Within optB88-vdW, Sc<sub>4</sub>Sb<sub>2</sub>AsTe [Cmmm, #65] is found to have a DOS within ~0.2 eV of E<sub>F</sub> of 0.349 states/eV per atom.
sodium peroxide (NaO) [C2/m, #12] was studied in DFT-LDA, where its volume equals 12.9 Å³/atom. Experimentally, NaO (P-62m) has a volume of 12.40 Å³/atom (diffraction).
InAgAuPd [Pmmm, #47] (at the lattice parameters of PdAuCuIn) was studied in GGA-PBEsol, where its resistivity ρ at 300 K equals 5.9 uOhm cm.
Within GGA-PBEsol, Ba2LaTaO6 [I4/m] is found to have a calculated minimum direct band gap of 3.751 eV.